DFT results

r2SCAN meta-GGA run on InTaO4 in Cmmm finished: V/N = 12.4 A^3/atom; vs observed: InTaO4 (P2/c): volume = 11.98 Å³/atom (diffraction)
PET-OMat-S+D3(BJ) (machine-learned potential) run on Bi5As3Te6 in Pm finished: V/N = 30.5 A^3/atom
optB88-vdW run on CuRb3Cs2Sb2 in R3m finished: V/N = 40.1 A^3/atom
HSE06 hybrid DFT run on Al2Ni2TaTiSi2 in Pmm2 finished: V/N = 13.8 A^3/atom
PET-OMat-S (machine-learned potential) run on AlCu6 in R-3m finished: V/N = 12.3 A^3/atom
DFT (PBEsol) run on CoSn4 in I41/acd finished: V/N = 21.7 A^3/atom
PET-OMAD-S+D3(BJ) (machine-learned potential) run on MgLiCuSiSTe3 in P1 finished: V/N = 24.5 A^3/atom
EAM (force field) run on AlNi4 in I4/m finished: V/N = 11.0 A^3/atom
DFT (PBEsol) run on NiRh4Ir4 in I4/mmm finished: V/N = 13.4 A^3/atom
DFT (PBEsol) run on Au4GeO4 in P42/n finished: V/N = 15.7 A^3/atom
DFT (PBEsol) run on Bi2GaTi3Zr3 in P-62m finished: V/N = 20.2 A^3/atom
PET-OMat-S (machine-learned potential) run on TaFeP in Pnma finished: V/N = 12.7 A^3/atom
r2SCAN meta-GGA run on GaAl2Pt3Zr3 in Amm2 (remark: doubtful: it relaxed to a cell whose proportions differ from the given one's by over 8%) finished: V/N = 17.7 A^3/atom
DFT (PBEsol) run on PbSnGa2Pt2Ba2Ge2 in C2 finished: V/N = 23.3 A^3/atom
r2SCAN meta-GGA run on Na4Ag2SbBi in Amm2 finished: V/N = 26.8 A^3/atom
PET-OMat-S (machine-learned potential) run on Zr4C2SbS in P-6m2 finished: V/N = 16.8 A^3/atom